* (311)-oriented fluorite CaF2 surface, 6.5-Å-thick slab: r2SCAN electron affinity 1.44 eV
* (100)-oriented tetragonal BeZn3S4 surface [I-42m], 5.2-Å-thick slab: vdW-DF2 electron affinity 5.69 eV
* (100)-oriented orthorhombic CuInTe2 surface [Pmn21], 8.8-Å-thick slab: HSE06 electron affinity 3.86 eV
* Cs2AgFeCl6 [Fm-3m], (110) surface, 14.3 Å film: HSE06 (remark: not the ground state) electron affinity 4.88 eV
* (10-11)-oriented trigonal BaZn2Bi2 surface [P-3m1], 10.8-Å-thick slab: r2SCAN electron affinity 3.45 eV
* (11-20)-oriented trigonal Rb2NaIrCl6 surface [P-3m1], 10.5-Å-thick slab: HSE06 electron affinity 3.02 eV
* hexagonal ZrSe2 [P63mc], sheet, layer count 4: HSE12 (remark: doubtful) electron affinity 5.04 eV; vs observed: ZrSe2 (P-3m1): electron affinity = 5.02 eV ((001) face, photoemission threshold minus known band gap)
* Zn3SSeTe [Imm2], (100) surface, 4.0 Å film: HSE06@PBE electron affinity 2.98 eV
* trigonal RhTeBr [P3m1], sheet, layer count 3: r2SCAN+D3(BJ) (remark: doubtful) electron affinity 3.97 eV
* MnAs2F12, neutral vacancy on the F sublattice (site 5 of 6) in a sheet, supercell size: 45 atoms: HISS electron affinity 8.25 eV
* (110)-oriented chalcopyrite BeGeN2 surface, 4.4-Å-thick slab: LDA electron affinity 4.80 eV
* Rb2MnHgCl6 [Fm-3m], (100) surface, 7.2 Å film: PBEsol (remark: not the ground state) electron affinity 5.06 eV
* MgMn2O8 [P-3m1], sheet, 3 layers: rVV10 electron affinity 6.91 eV
* (100)-oriented tetragonal Na4InBr5 surface [I4/m], 19.2-Å-thick slab: HSE06 electron affinity 1.68 eV
* Pt2S3Se, sheet: SCAN+rVV10 electron affinity 4.49 eV
* (010)-oriented monoclinic K2Ti2O5 surface [C2/m], 3.8-Å-thick slab: r2SCAN+D3(BJ)-ATM electron affinity 0.83 eV
* (001)-oriented monoclinic GeSi5 surface [P21/m], hydrogen-terminated film, 9.5 Å thick: BEEF-vdW electron affinity 3.87 eV
* Na2AgCl3 [I4/mmm], (100) surface, 7.8 Å film: PBEsol electron affinity 2.76 eV
* In2TeSe [P-3m1], sheet, 2 layers: PBEsol+D3(BJ) electron affinity 4.74 eV
* (010)-oriented monoclinic Ge6TeSe5 surface [Cm], 17.8-Å-thick slab: PBEsol electron affinity 4.22 eV
* (11-20)-oriented trigonal Rb2LiCoCl6 surface [P-3m1], 10.3-Å-thick slab: HSE06 electron affinity 4.36 eV
* (010)-oriented orthorhombic TeO2 surface [Fdd2], 7.9-Å-thick slab: HSEsol+SOC electron affinity 2.59 eV
* MgTe [R-3m], sheet, 4 layers: rMS-RPBEl electron affinity 2.91 eV
* In6Ga2TeSe7 [Cm], sheet, 2 layers: LDA (remark: doubtful) electron affinity 4.72 eV
* Pb2CdS3 [Immm], (100) surface, 4.0 Å film: TPSS electron affinity 2.81 eV
* (100)-oriented orthorhombic ordered Mg0.75Zn0.25O surface [Imm2], 5.2-Å-thick slab: r2SCAN+D3(BJ) electron affinity 2.46 eV
* (110)-oriented cubic AgSnSb surface [F-43m], 11.9-Å-thick slab: TASK electron affinity 4.11 eV
* rhombohedral SrTl2O2 [R-3m], sheet, layer count 2: LDA electron affinity 3.43 eV
* ZnTe [P63mc], (10-10) surface, 7.4 Å film: LDA electron affinity 3.89 eV; vs observed: ZnTe (cubic, F-43m): electron affinity = 3.53 eV (298 K)
* (001)-oriented orthorhombic BaSe3 surface [Cmcm], 11.7-Å-thick slab: LDA electron affinity 4.16 eV
* (001)-oriented triclinic Mn2CuAs2O8 surface [P-1], 12.3-Å-thick slab: r2SCAN electron affinity 5.68 eV
* (001)-oriented orthorhombic Sr2CdO3 surface [Immm], 10.4-Å-thick slab: r2SCAN electron affinity 1.23 eV